Calculated properties

In3Ga2AlN6 (P3m1), Zn substituting for In (site 1 of 3), 16.7% Zn | DFT-PBEsol | lattice parameter a 3.313 Å | lattice parameter c 16.29 Å | mean dopant–neighbour distance over the 4 closest atoms 2.013 Å | change in average atomic volume -2.492 %
BiSbIBr₅, 2D form | DFT-PBEsol (remark: doubtful) | VBM depth below vacuum 6.67 eV
ScGaAl₂O₆ (R3), indium substitutional on gallium, 1 in 4 | DFT (LDA) (remark: doubtful: it includes the strain energy of another functional's geometry) | ΔE_sub 1.05 eV
hcp ruthenium(10-10) surface, 7.1 Å film | EAM (force field) | surface energy per unit area 2.93 J m⁻²
r-boron nitride (R3m), 2D form, 1 layer | vdW-DF2 | calculated energy band gap 4.70 eV [measured: BN (R3m): optical gap = 6.15 eV (film, 1 layer, 4 K, deep-UV reflectance contrast)]
GaBN₂(11-20) surface (R3m), 8.6 Å film | DFT-PBEsol | surface energy per unit area 0.92 J m⁻²
ordered Sn₀.₂₅Si₀.₇₅O₂ (P2) | SevenNet-l3i5 (machine-learned potential) | θD from elastic constants 820.7 K
AgCuZn3 (P3m1), (11-20) surface, 6.4 Å film | DFT-PBE | surface energy per unit area 0.81 J m⁻²
H₂Al₂SO₃, 2D form | DFT-PBE (remark: doubtful) | VBM depth below vacuum 2.94 eV
MgIn2HfO6 (P-3m1) | DFT-r2SCAN | average volume per atom 12.7 Å^3/atom
In₂O₃ (indium oxide) (P3₁21), (0001)-oriented surface, 4.9 Å film | AM05 | surface energy per unit area 1.28 J m⁻²
WMoSe4 (Pmma), sheet, 1 layer | DFT-PBE | VBM depth below vacuum 5.14 eV
thiospinel zinc thiochromite | DFT-PBE | maximum site-projected spin moment 2.893 μ_B
WMoN2 (Pmc21) | DFT-PBEsol | lattice parameter a 2.837 Å | lattice parameter b 4.933 Å | lattice parameter c 5.672 Å
ordered Sn₁.₅GeSi₀.₅N₄ (Pm), neutral tin interstitial, 28-atom cell, from the pure elements | PET-OMat-S (machine-learned potential) | formation energy E_f 2.19 eV
Al₆As₃Sb₂P (Cm) | DFT-PBE (remark: doubtful: it includes the strain energy of another functional's geometry) | E_mix (ref. Al₂AsSb and Al₂AsP, both R3m) 0.637 meV/atom
BaCo₂As₂ (I4/mmm) | DFT-PBEsol | lattice parameter a 3.828 Å | lattice parameter c 12.82 Å | theoretical density 7.159 g/cm^3 | mean NN distance 2.507 Å | shortest interatomic distance d_min 2.304 Å [measured: a = 3.957, c = 12.67 Å (ThCr2Si2-type body-centred tetragonal, diffraction)]
SbAs₄ (C2/m), neutral antimony-site vacancy, 30-atom cell, Sb-rich | DFT-PBE | formation energy E_f 0.90 eV
Ga₃AsN₂(110) surface (Cmc2₁), 10.3 Å film | WC (remark: doubtful: it includes the strain energy of another functional's geometry) | surface energy per unit area 0.96 J m⁻²
ordered Cs₀.₅Rb₀.₅O (Imm2) | MS2 | calculated energy band gap 2.33 eV
HfSiSe (hafnium silicon selenide) (P4/nmm), (100)-oriented surface, 3.6 Å film | DFT-r2SCAN (remark: doubtful: it includes the strain energy of another functional's geometry) | surface energy per unit area 1.33 J m⁻²
HfMoN2 (P-6m2) | DFT-PBE | θD from elastic constants 590.0 K
ZrTi3O8 (Pm), neutral Zr interstitial, 24-atom cell | DFT-PBE | maximum host-atom displacement 0.457 Å
SnSi₅ (P2₁/m), neutral tin-site vacancy, 24-atom cell, Sn-rich | PET-OMAD-S (machine-learned potential) | formation energy E_f 2.89 eV